First-principles data

At the DFT (r2SCAN) level, GaInMgO4(11-20) surface [R3m, no. 160] (5.0 Å thick) shows an ionization energy of 5.98 eV.

At the PBE+D3(BJ) level, an ultrathin sheet of O2PbSn [P4/nmm, no. 129] (1L nanosheet) (remark: doubtful) shows an ionization energy of 4.27 eV.

According to DFT-PBE, CdTe2Zn(11-20) surface [P3m1, no. 156] (11.3 Å thick) has an ionization energy of 5.32 eV.

At the DFT-PBE level, AgBiS(010) surface [Pnma, no. 62] (6.6 Å thick) shows an ionization energy of 4.83 eV.

At the PBE0@PBE level, CdHgS3Zn(010) surface [Imm2, no. 44] (5.9 Å thick) shows an ionization energy of 6.64 eV.

At the HSE06@PBE level, Mg2O3Zn(10-10) surface [P-3m1, no. 164] (5.2 Å thick) shows an ionization energy of 6.93 eV.

At the HSE06@PBE level, Si3Sn(11-20) surface [R3m, no. 160] (8.1-Å-thick slab passivated with hydrogen) shows an ionization energy of 5.01 eV.

When AlAs (F-43m) is measured, the ionisation energy is 6 eV. At the hybrid DFT (HSE06) level, B3 AlAs(110) surface (12.0 Å thick) shows an ionization energy of 5.82 eV.

At the DFT-PBE level, B1 FNa(001) surface (9.4 Å thick) shows an ionization energy of 6.80 eV.

At the DFT-PBEsol level, the (100) surface of In3GaTe4 [I-42m] (12.4 Å film) shows an ionization energy of 4.71 eV.

According to DFT (r2SCAN), GeMgO3(100) surface [C2/m, no. 12] (18.5 Å thick) has an ionization energy of 8.30 eV.

At the RPBE level, cubic OSZr(001) surface (11.4 Å thick) shows an ionization energy of 4.68 eV.

According to DFT-PBE, orthorhombic LaO4Ta(010) surface (22.0 Å thick) has an ionization energy of 6.06 eV.

At the PBEsol+D3 level, an ultrathin sheet of HgSSbSe2 shows an ionization energy of 5.54 eV.

At the rSCAN level, an ultrathin sheet of BiBrO shows an ionization energy of 7.65 eV.

At the DFT (LDA) level, AlO6ScY2(11-20) surface [P-6m2, no. 187] (5.3 Å thick) shows an ionization energy of 5.17 eV.

According to PBE+D3(BJ), an ultrathin sheet of SSe3SnZr [Cm, no. 8] (2-layer) (remark: doubtful) has an ionization energy of 5.95 eV.

Measurements on GaSe (P-6m2) find an ionisation energy of 5.4 eV (ultraviolet photoemission in ultrahigh vacuum). At the r²SCAN+D4 level, a sheet of β-GaSe [P63/mmc] (1 layer) shows an ionization energy of 6.12 eV.

According to DFT (r2SCAN), AlO3Y(11-20) surface [R-3c, no. 167] (7.9 Å thick) has an ionization energy of 6.74 eV.

At the PBE+D3(BJ) level, Al5AsP4(100) surface [Imm2, no. 44] (5.8 Å thick) shows an ionization energy of 5.49 eV.

At the DFT-PBE level, a neutral S vacancy (next to 3 In and 1 Zn) in a sheet of ZnIn2S4 (28-atom cell) (remark: doubtful) shows an ionization energy of 6.20 eV.

According to DFT-PBE, Ge5Sn(11-20) surface [P3m1, no. 156] (4.2-Å-thick slab passivated with hydrogen) has an ionization energy of 4.97 eV.

According to PBEsol+D3(BJ), an ultrathin sheet of S5SeSn3 [R3, no. 146] (2-layer) (remark: doubtful) has an ionization energy of 6.58 eV.

At the BLYP level, Al2N3Sc(0001) surface [P-3m1, no. 164] (12.7 Å thick) shows an ionization energy of 3.64 eV.

Experiment gives Ge2SSe (alloy, Pnma) an ionisation energy of 5.6 eV (XPS). At the DFT (LDA) level, an ultrathin sheet of Ge2SSe [Pmc21, no. 26] (1L nanosheet) shows an ionization energy of 5.09 eV.

According to DFT-PBEsol, Al5GaN6(10-10) surface [P31m, no. 157] (9.4 Å thick) has an ionization energy of 5.89 eV.

At the vdW-DF-cx level, the (100) surface of CdSb [Pbca] (12.8 Å film) shows an ionization energy of 4.54 eV.

At the DFT (r2SCAN) level, the (100) surface of α-KHF2 [I4/mcm] (5.6 Å film) shows an ionization energy of 8.89 eV.

At the DFT (LDA) level, the (001) surface of Pb2SeTe [P-1] (7.3 Å film) shows an ionization energy of 4.22 eV.

According to hybrid DFT (HSE06), an ultrathin sheet of Se2Ti has an ionization energy of 6.78 eV.

At the PBE+D3(BJ) level, an ultrathin sheet of Hf2S6Sn [C2/m, no. 12] (1L nanosheet) shows an ionization energy of 6.52 eV.

At the DFT-PBEsol level, MgO3Zn2(100) surface [Cmc21, no. 36] (4.9 Å thick) shows an ionization energy of 6.35 eV.